Simulation summary

Q: What does mTASK give for HfAuAl (space group No. 216)?
A: The hole conductivity effective mass (directional harmonic mean) is 0.839 m_e.

Task: estimate the r²SCAN result for Ta₂Ti₂GeSi (space group No. 99).
Answer: volume 15.8 Å³/atom

Q: What does r2SCAN+D3(BJ) give for HfPtS₂Se₂ (space group No. 164) (remark: without LO-TO splitting)?
A: The ω_max(Γ) is 324 cm-1.

Task: estimate the HSE result for Nb3Zn (space group Pm-3m).
Answer: theoretical band gap E_g 0.00 eV

Task: estimate the r2SCAN+D3(BJ)-ATM result for CdSnZn₂Te₄ (space group No. 82) (uniaxially strained by +1.5% along [001]).
Answer: energy relative to the unstrained structure 0.384 meV per atom and σ (uniaxial, tension positive) 0.248 GPa

Q: What does HSE12s give for Ba₂SrLa₃Ca₆ (space group No. 107)?
A: The theoretical band gap E_g is 0.00 eV.

Q: What does r²SCAN give for Hf₂ZrTaN₄ (space group No. 25)?
A: The electronic DOS in a window of about ±0.2 eV centered on the Fermi energy is 0.344 states/eV per atom.

Q: What does HSE give for Sn₃CGe₂ (space group No. 119)?
A: The θ_D from elastic constants is 308.8 K.

Experiment gives SrTiN2 (P4/nmm) a band gap of 1.63 eV (polycrystal, optical absorption edge).
Q: What does HSE give for SrTiN₂ (space group No. 166) (remark: doubtful)?
A: The theoretical lowest direct bandgap is 1.557 eV.

Q: What does GGA-PBEsol give for rocksalt ScN (space group No. 225)?
A: The electronic DOS in a window of about ±0.2 eV centered on the Fermi energy is 0.031 states/eV per atom, the Hill shear modulus is 166.4 GPa, the modulus of elasticity (Hill average) is 396.4 GPa, the elastic constant C11 is 429.4 GPa, the elastic constant C12 is 106.4 GPa and the elastic constant C44 is 169.7 GPa.

As measured, unstrained Mg2SiO4 (spinel, Fd-3m) has a highest zone-centre phonon of 837 cm⁻¹ (powder, micro-Raman).
Task: estimate the GGA-PBEsol result for Mg2SiO4 (space group Cmc21) (+2.4% biaxial strain in the (001) plane) (remark: without LO-TO splitting).
Answer: ω_max(Γ) 875 cm-1

Q: What does r2SCAN+rVV10 give for MoCu₂Ni (space group No. 123) (fixed MoRu₂Ni cell)?
A: The electronic DOS in a window of about ±0.2 eV centered on the Fermi energy is 0.565 states/eV per atom, the mean Fermi speed is 3.107 10⁵ m/s, the degree of spin polarisation around E_F is -44.26 % and the maximum local spin moment is 1.542 μ_B.